Computed values

Q: What does DFT-PBEsol give for a neutral Ga-on-N antisite (site 1 of 2) in Hf5Ga2N3 (R-3m) (40-atom cell, from the pure elements)?
A: The defect formation enthalpy ΔH_f is 6.68 eV.

Q: What does DFT-PBEsol give for a neutral titanium vacancy (V_Ti) (next to 6 Ag and 8 Ti) in Ti3Ag4 (I4/mmm) (Ag-rich case, periodic cell with 35 atoms)?
A: The defect formation enthalpy ΔH_f is 2.64 eV.

Q: What does r2SCAN+rVV10 give for the Hf3MnIr2 (110) surface (P4/mmm) (film thickness 9.2 Å)?
A: The vacuum work function is 4.16 eV.

Task: estimate the DFT-PBEsol result for the AuBiAs (001) surface (P213) (film thickness 6.6 Å).
Answer: surface energy 0.52 J/m²

Task: estimate the DFT-HSE06 result for the neutral carbon interstitial (C_i) in TaRu2Pt (P4/mmm) (32-atom simulation cell, with respect to the elemental phases) (remark: doubtful: it includes the strain energy of another functional's geometry).
Answer: defect formation enthalpy ΔH_f -0.40 eV

Q: What does LAK give for La3NiIr2Zn3 (P-62m)?
A: The electronic DOS in a window of about ±0.4 eV centered on the Fermi energy is 0.547 states/eV per atom.

Task: estimate the WC result for the CoNiInSb (100) surface (P21) (film thickness 14.6 Å).
Answer: electronic DOS in a window of about ±0.2 eV centered on the Fermi energy 0.719 states/eV per atom

Q: What does DFT-PBEsol give for CaY2O4 (Fd-3m)?
A: The isotropic aggregate V_P is 6.556 km s⁻¹, the S-wave velocity of the polycrystalline material is 3.357 km s⁻¹ and the Debye characteristic temperature from elastic data is 449.2 K.

Q: What does DFT-r2SCAN give for the Ti3Ir2CuGaAl2 (010) surface (Amm2) (film thickness 6.2 Å)?
A: The mean distance to the closest neighbouring atom is 2.546 Å, the slab thickness between the outermost nuclei is 4.526 Å and the shortest interatomic distance d_min is 2.480 Å.

Task: estimate the DFT-r2SCAN result for a neutral Se vacancy (site 1 of 3) in TaW3S2Se6 (Pmm2) (24-atom cell, from the pure elements) (remark: doubtful: it includes the strain energy of another functional's geometry).
Answer: defect formation enthalpy ΔH_f 3.16 eV

Q: What does DFT (LDA) give for the La2Ni3Si2 (001) surface (C2/m) (film thickness 11.9 Å) (remark: doubtful: it includes the strain energy of another functional's geometry)?
A: The surface energy is 1.66 J/m².

Task: estimate the DFT-PBEsol result for NaCl-type SrSe.
Answer: V/N 29.9 A^3/atom
As measured, it has a volume of 30.23 Å³/atom (diffraction).

Task: estimate the DFT-PBEsol result for Ba2MoWO6 (Fm-3m) (remark: doubtful).
Answer: V/N 13.1 A^3/atom

Q: What does DFT-r2SCAN give for the ScZrPSe (11-20) surface (R3m) (film thickness 3.7 Å)?
A: The surface energy is 1.20 J/m².

Q: What does DFT-HSE06 give for the Pd2CuAl (100) surface (I4/mmm) (film thickness 6.0 Å)?
A: The vacuum work function is 4.52 eV.

Task: estimate the DFT-HSE06 result for Fe2MnGeN (I4/mcm) (remark: not the ground state).
Answer: electronic DOS in a window of about ±0.2 eV centered on the Fermi energy 0.208 states/eV per atom, DOS spin polarization near E_F -6.04 % and maximum atom-resolved spin moment 3.076 μ_B

Task: estimate the vdW-DF2 result for a neutral Cd vacancy (next to 4 Te) in Cd6STe5 (C222) (24-atom cell, from the pure elements) (remark: doubtful: it includes the strain energy of another functional's geometry).
Answer: defect formation enthalpy ΔH_f 1.41 eV

Task: estimate the DFT-r2SCAN result for a neutral aluminum vacancy (V_Al) (9-fold site) in FeAl3Si2 (I4cm) (24-atom host supercell).
Answer: avg. 1NN radial relaxation around the defect (+ outward, − inward) -0.065 Å and max. displacement of host atoms 0.349 Å

Task: estimate the PET-MAD-S 1.6 (machine-learned potential) result for TaMo3 (C2/m).
Answer: V/N 16.2 A^3/atom

Task: estimate the DFT-r2SCAN result for Sc3In3Ga2N8 (C2/m).
Answer: a 9.957 Å, lattice constant b 4.549 Å and unit-cell edge length c 9.034 Å

Task: estimate the DFT-r2SCAN result for antimony substituting for tellurium (Sb_Te) (site 1 of 2) in CdZn3S2Te2 (P3m1) (1 of 8 replaced) (remark: doubtful: the moment doesn't fit the electron count, so bands are partly filled on this k-mesh).
Answer: net spin magnetisation per cell 0.556 μ_B and maximum atom-resolved spin moment 0.124 μ_B

Task: estimate the r2SCAN+D3(BJ) result for As substituting for Se (site 2 of 3) in Mo2SSe3 (P3m1) (16.7% As).
Answer: a 3.261 Å, unit-cell edge length c 12.77 Å, average distance from the impurity site to the 3 nearest atoms 2.540 Å and relative change in volume per atom -0.868 %

Q: What does DFT-PBEsol give for the AgSbS2 (100) surface (Pnma) (film thickness 12.4 Å)?
A: The surface energy is 0.36 J/m².

Q: What does PBE0 give for iron substituting for copper (Fe_Cu) in RaCuB2O5 (C2) (1 of 6 replaced)?
A: The computed HOMO-LUMO gap is 2.719 eV, the net spin magnetisation per cell is 9 μ_B and the maximum atom-resolved spin moment is 3.483 μ_B.

Task: estimate the DFT-PBEsol result for the ScMn2Ga4 (101) surface (I4/mmm) (film thickness 11.9 Å).
Answer: surface energy 1.46 J/m²

Task: estimate the PET-OMat-S (machine-learned potential) result for VWFe2 (P4/mmm) (remark: without LO-TO splitting).
Answer: highest-frequency Γ mode without LO–TO splitting 273 1/cm

Q: What does r2SCAN+D3(BJ) give for InSe (Cm)?
A: The V/N is 29.6 A^3/atom.

Q: What does DFT-r2SCAN give for the Y4SiAs2Se (100) surface (I-4m2) (film thickness 11.5 Å)?
A: The surface energy is 0.74 J/m².

Task: estimate the DFT-HSE06 result for a neutral nitrogen vacancy (V_N) (site 3 of 7) in InGa7N7As (Pm) (32-atom host supercell).
Answer: electronic DOS in a window of about ±0.4 eV centered on the Fermi energy 0.096 states/eV per atom

Task: estimate the DFT-PBEsol result for WB4 (P63/mmc).
Answer: electronic DOS in a window of about ±0.2 eV centered on the Fermi energy 0.106 states/eV per atom

Task: estimate the DFT-PBEsol result for Nb8Au (I4/mmm).
Answer: single-crystal elastic constant C33 273.1 GPa, single-crystal elastic constant C44 53.15 GPa, ν_VRH 0.371, isotropic aggregate V_P 5.129 km s⁻¹, S-wave velocity of the polycrystalline material 2.319 km s⁻¹ and Debye characteristic temperature from elastic data 300.1 K

Task: estimate the DFT-r2SCAN result for the V2MoO6 (001) surface (P42/mnm) (film thickness 12.3 Å).
Answer: electronic DOS in a window of about ±0.2 eV centered on the Fermi energy 0.294 states/eV per atom and DOS spin polarization near E_F 92.63 %